Calculated properties

Formula  Symmetry  Case  Theory  Remark  Result  experimental value
Cl6FeSc  R3, No. 146  2D sheet, 1L  HSEsol  -  electron affinity χ 5.76 eV  -
Br3Cl3Ir2  Pm, No. 6  substitutional Se on the Cl site (Se_Cl) (site 6 of 6), substituted fraction x = 1/12  PBE+D3(BJ)  -  unit-cell parameter a 6.194 Å; unit-cell parameter b 6.345 Å; cell length c 10.73 Å; average bond length at the dopant site (2 nearest neighbors) 2.385 Å; lattice volume change on a per-atom basis -0.006 %  -
Ge5Si  Cm  neutral Ge vacancy (next to 4 Ge), under +1% of biaxial strain in the (001) plane, 30-atom cell  PBEsol  -  mean outward displacement of first-shell atoms from the defect site -0.341 Å; displacement d_max of the most displaced host atom 0.424 Å  -
CdH2SnSr  P3m1, No. 156  -  LDA  doubtful: it includes the strain energy of another functional's geometry  enthalpy of formation -0.41 eV atom⁻¹  -
CoNiCu  I4mm  -  MACE-MPA-0 (machine-learned potential)  -  Voigt–Reuss–Hill shear modulus 78.41 GPa; VRH Young's modulus 204.1 GPa; C11 300.9 GPa; C12 76.20 GPa; C13 135.8 GPa; C33 246.2 GPa  -
D023 zirconium trialuminide  I4/mmm, No. 139  substitutional Ta on the Zr site (Ta_Zr), Ta doping level: 25%  PBE  -  electronic density of states near the Fermi level (within about 0.4 eV) 0.276 states/eV per atom  -
L-antimony(III) oxide fluoride  -  -  PBE+D3(BJ)  -  calculated largest energy gap near the Fermi level 3.211 eV; calculated E_gap (HOMO-LUMO) 3.211 eV  -
L10 GaMn(110) surface  -  thickness t = 15.3 Å  revPBE  doubtful: it includes the strain energy of another functional's geometry  γ_surf 1.18 J m-2  -
AlAs4Ga4P(010) surface  Cm, No. 8  thickness t = 7.9 Å  HSE06@PBE  -  ionisation energy 5.52 eV  -
Co2MnPd(110) surface  P4mm, No. 99  thickness t = 3.9 Å  PBE  -  total magnetic moment per atom 1.99 μB/atom  -
Si2TiZr(110) surface  Pmn21, No. 31  thickness t = 9.7 Å  PBE  -  electronic density of states near the Fermi level (within about 0.2 eV) 0.550 states/eV per atom  -
TiSiO4  I41md  -  HSE06  -  calculated bandgap energy 3.34 eV  -
GeO2  P1  -  r²SCAN+D3(BJ)-ATM  -  orientationally averaged electronic relative permittivity εr,∞ 2.281; directionally averaged long-wavelength refractive index 1.510  GeO2 (P42/mnm): electronic permittivity 4.4 (along c); GeO2 (amorphous): refractive index 1.608 (at 589 nm, 293 K)
BiNi3Sn3(010) surface  Cm, No. 8  thickness t = 8.2 Å  r²SCAN+rVV10  doubtful: it includes the strain energy of another functional's geometry  γ_surf 1.21 J m-2  -
BiAsSeTe2  R3m  -  PBE+D3(BJ)  -  unit-cell parameter a 4.119 Å; cell length c 28.82 Å; density 7.272 g/cm3; mean distance to the closest neighbouring atom 2.918 Å; mean interlayer spacing ⟨d⟩ 9.605 Å  -
rutile hafnium dioxide  P42/mnm, No. 136  -  HSE06  -  calculated bandgap energy 5.58 eV  HfO2 (amorphous): band gap 5.7 eV (electron energy loss spectroscopy)
silver gallate(110) surface  I-42d, No. 122  thickness t = 7.2 Å  MACE-MPA-0 (machine-learned potential)  -  γ_surf 0.84 J m-2  -
Se4SnTi(110) surface  Imma, No. 74  thickness t = 5.3 Å  r2SCAN  -  ionisation energy 5.88 eV  -
θ-Al2O3  C2/m  (100) surface, 5.8 Å film  HSE06@PBE  -  calculated bandgap energy 6.04 eV  bulk Al2O3 (θ, C2/m): band gap 7.4 eV
tetragonal zirconium oxide  -  -  r2SCAN  -  cell volume per atom 11.3 A^3/atom  volume 11.13 Å³/atom (diffraction)
Mo4S5SeTe2  -  2D sheet  PBEsol  doubtful  ionisation energy 5.38 eV  -
S3SeWZr  P3m1, No. 156  neutral S antisite on the Se site (S_Se), 24-site supercell  r²SCAN+D3(BJ)  -  electronic density of states near the Fermi level (within about 0.4 eV) 0.183 states/eV per atom  -
In3Pd2  P-3m1, No. 164  -  PET-MAD-S 1.6 (machine-learned potential)  -  cell volume per atom 19.9 A^3/atom  -
Co4Fe3Ni5  Pm, No. 6  substitutional Au on the Ni site (Au_Ni) (site 5 of 5), Au doping level: 10%  PBEsol  -  unit-cell parameter a 4.968 Å; unit-cell parameter b 3.524 Å; cell length c 7.835 Å; average bond length at the dopant site (12 nearest neighbors) 2.550 Å; lattice volume change on a per-atom basis 2.876 %  -